First-principles data

At the PET-OMAD-S (machine-learned potential) level, Ba<sub>3</sub>Cu<sub>6</sub>SiGe<sub>2</sub> (C2/m) (C2/m-ordered, unlike-pair fraction 67%) shows a V/N of 21 Å3/atom. According to DFT (PBEsol), Sc<sub>3</sub>Ti<sub>5</sub>N<sub>8</sub> (R-3m) (ε_[1-100] = +2%, uniaxial) has a V/N of 10 Å3/atom. At the DFT (PBEsol) level, Pd<sub>2</sub>Ge<sub>3</sub> (P6<sub>3</sub>/mmc) shows a V/N of 17 Å3/atom. According to rVV10, BaBiTe<sub>2</sub>F (C2/m) has a V/N of 33 Å3/atom. According to DFT (PBEsol), LaCoZn<sub>3</sub> (Pm-3m) (external pressure of 10 GPa) has a V/N of 17 Å3/atom. At the DFT (PBEsol) level, Li2BaCd2Ge2 (R-3m) (-1% uniaxial strain along [1-100]) shows a V/N of 22 Å3/atom. At the r2SCAN meta-GGA level, LiLuNiPb (F-43m) (+0.5% (001) biaxial strain) shows a V/N of 17 Å3/atom. At the rev-vdW-DF2 level, TiWS2Se2 (P-3m1) shows a V/N of 20 Å3/atom. At the Stillinger-Weber (force field) level, Hg<sub>2</sub>Zn<sub>3</sub>Se<sub>2</sub>STe<sub>2</sub> (P1) (P1-ordered, unlike-pair fraction 54%) shows a V/N of 26 Å3/atom. Experimentally, TaPt2 (Cmcm) has a volume of 15.90 Å³/atom (diffraction). According to BEEF-vdW, TaPt<sub>2</sub> (Immm) has a V/N of 16 Å3/atom. At the HSE06 hybrid DFT level, SnGe<sub>2</sub>C<sub>3</sub>Si<sub>2</sub> (P1) (-2.4% (001) biaxial strain) shows a V/N of 14 Å3/atom. At the DFT-LDA level, BaYCu2Si2 (P-3m1) shows a V/N of 20 Å3/atom. At the DFT-LDA level, In2SnF4 (I4/mmm) shows a V/N of 17 Å3/atom. At the DFT (PBEsol) level, Sc<sub>2</sub>Ni<sub>3</sub>MnGe<sub>4</sub> (P-4m2) shows a V/N of 15 Å3/atom. According to rVV10, FeMoS<sub>4</sub>Cl (P4/nmm) has a V/N of 25 Å3/atom. At the SevenNet-l3i5+D3(BJ) (machine-learned potential) level, CaZnAs (C2/m) shows a V/N of 22 Å3/atom. At the MACE-MPA-0 (machine-learned potential) level, Nb<sub>2</sub>W<sub>5</sub> (R-3m) (-1% (11-20) biaxial strain) shows a V/N of 16 Å3/atom. According to HSE12s, Zr<sub>2</sub>TiZn<sub>3</sub> (P4/mmm) has a V/N of 18 Å3/atom. At the HSE06 hybrid DFT level, Nb<sub>2</sub>GaAl<sub>3</sub> (R-3m) shows a V/N of 16 Å3/atom. According to r2SCAN+rVV10, fcc Ar (Fm-3m) (external pressure of 2 GPa) has a V/N of 28 Å3/atom. According to r2SCAN meta-GGA, LaZrNO<sub>2</sub> (Imma) has a V/N of 14 Å3/atom. According to r2SCAN meta-GGA, PdNi<sub>6</sub> (C2/m) has a V/N of 11 Å3/atom. At the optB88-vdW level, CdGeCl6 (R-3) shows a V/N of 23 Å3/atom. At the PET-MAD-S 1.6 (machine-learned potential) level, Na<sub>2</sub>Cu<sub>2</sub>CaBi<sub>2</sub> (R-3m) shows a V/N of 25 Å3/atom.